Calculated properties

GGA-PBEsol predicts that BaMnSb₂ in No. 139 (at 3 GPa) has a magnetic moment of 0.00 μB/atom.
GGA-PBE gives rhombohedral Sb in R-3m (+2.25% biaxial strain in the (11-20) plane) a volume of 33.1 Å³/atom. Experimentally, unstrained Sb (R-3m) has a volume of 30.14 Å³/atom (diffraction).
PET-MAD-S 1.6 (machine-learned potential) gives Sn₂Pb₃SeTe₄ in No. 8 (remark: without LO-TO splitting) a highest zone-center phonon of 118 cm-1.
PET-OMat-S (machine-learned potential) gives Cu a bulk modulus of 145 GPa. As measured, it has a bulk modulus of 137 GPa (300 K).
GGA-PBEsol gives GeTe in No. 216 an energy relative to the R3m structure of 355.4 meV/atom.
GGA-PBE predicts that TiFePd in Imma (on the lattice of ScFePd) (remark: doubtful) has a magnetic moment of 0.41 μB/atom.
optB88-vdW predicts that VN in No. 186 (+0.5% biaxial strain in the (0001) plane) has a density of states at the Fermi level of 0.514 states/eV per atom, a mean Fermi velocity of 2.166 10⁵ m/s, an energy relative to the unstrained cell of 0.402 meV/atom and a mean in-plane stress, positive in tension of 1.408 GPa.
rev-vdW-DF2 predicts that Zr₄Se₃S in No. 221 has a volume of 19.8 Å³/atom.
r²SCAN predicts that an atomically thin sheet of Zr₂VWSe₈ (remark: not the ground state; doubtful) has a magnetic moment of 0.18 μB/atom.
GGA-PBEsol predicts that Zr₅TiN₆ in No. 47 has a lattice constant a of 3.178 Å, a lattice constant b of 4.508 Å, a lattice constant c of 9.560 Å, a density of 7.128 g/cm³ and a mean distance to the nearest neighbour of 2.229 Å.
GGA-PBEsol gives Pt2GaSb in Pmn21 a volume of 17.7 Å³/atom.
r²SCAN gives Sc4InN5 in R-3m a calculated band gap of 0.85 eV.
GGA-PBE gives CrFeCuIn in No. 99 (remark: not the ground state) a magnetic moment of 1.27 μB/atom.
SevenNet-0 (machine-learned potential) gives PtNi₃Al₄ in No. 123 (-3% uniaxial strain along [110]) a volume of 12.7 Å³/atom.
GGA-PBEsol predicts that FeCu₃ in No. 123 has a lattice constant a of 3.532 Å, a lattice constant c of 3.676 Å, a density of 8.924 g/cm³, a mean distance to the nearest neighbour of 2.498 Å, a shortest distance from Fe to its first shell of neighbours of 2.498 Å and a longest distance from Fe to its first shell of neighbours of 2.549 Å.
SCAN predicts that Hf₂NbCN₂ in No. 107 has a calculated band gap of 0.00 eV.